SnSi3O8 [Immm]
functional: r²SCAN
atomic volume: 8.9 Å³/atom

SiAl2 [P-3m1]
functional: GGA-PBEsol
atomic volume: 15.3 Å³/atom

TaNbCN [Cm], +1.2% uniaxial strain along [100]
functional: GGA-PBE
atomic volume: 11.3 Å³/atom

HfCo6Ge6 [P6/mmm], +2% uniaxial strain along [11-20]
functional: GGA-PBEsol
atomic volume: 12.8 Å³/atom

Sr2TiZrO6 [P4/mmm]
functional: GGA-PBEsol
atomic volume: 12.9 Å³/atom

Ga3PAsSb [P3m1]
functional: GGA-PBEsol
atomic volume: 23.7 Å³/atom

K2PtF4 [Fmmm]
functional: GGA-PBEsol
atomic volume: 17.8 Å³/atom

Zn10SSe8Te [Cm], -3% biaxial strain in the (001) plane
functional: PET-MAD-S 1.6 (machine-learned potential)
atomic volume: 22.1 Å³/atom

WMo [Cmmm], +0.8% biaxial strain in the (100) plane
functional: LDA
atomic volume: 15.4 Å³/atom

Zr3Si3N8 [Pm]
functional: MACE-MPA-0 (machine-learned potential)
atomic volume: 13.5 Å³/atom

Ag2BiPO6 [R3]
functional: SevenNet-l3i5 (machine-learned potential)
atomic volume: 13.3 Å³/atom

rock-salt InN [Fm-3m]
functional: LAK
atomic volume: 13.0 Å³/atom
experimental value: InN (P63mc): volume = 15.39 Å³/atom (diffraction)

ZnHgSSe [Pmm2], +3% biaxial strain in the (001) plane
functional: Stillinger-Weber (force field)
atomic volume: 24.5 Å³/atom

SnO2 [P6_222]
functional: SevenNet-0 (machine-learned potential)
atomic volume: 23.4 Å³/atom
experimental value: SnO2 (P42/mnm): volume = 11.91 Å³/atom (diffraction)

SnSiO4 [F-43m]
functional: r²SCAN
atomic volume: 22.2 Å³/atom

CoNi2Al3 [P4/mmm]
functional: GGA-PBE
atomic volume: 11.9 Å³/atom

Sr2HfSnO6 [P4/m]
functional: GGA-PBEsol
atomic volume: 13.4 Å³/atom

Na5Cl4Br [R-3m], -1.2% biaxial strain in the (0001) plane
functional: PET-MAD-S 1.6+D3(BJ) (machine-learned potential)
atomic volume: 21.9 Å³/atom

Ta6NbC7 [Immm]
functional: PET-OMAD-S (machine-learned potential)
atomic volume: 11.0 Å³/atom

SnGe [P6_3mc], at 6 GPa
functional: LDA
atomic volume: 25.3 Å³/atom

ZrTiN2 [R-3m], +3% biaxial strain in the (0001) plane
functional: GGA-PBEsol
atomic volume: 10.9 Å³/atom

cubic BN, +3% uniaxial strain along [111]
functional: GGA-PBEsol
atomic volume: 6.0 Å³/atom
experimental value: unstrained BN (F-43m): volume = 5.91 Å³/atom (diffraction)

YGaAl4N6 [Cm]
functional: GGA-PBE
atomic volume: 11.9 Å³/atom

CSi9 [R3m]
functional: GGA-PBE
atomic volume: 18.5 Å³/atom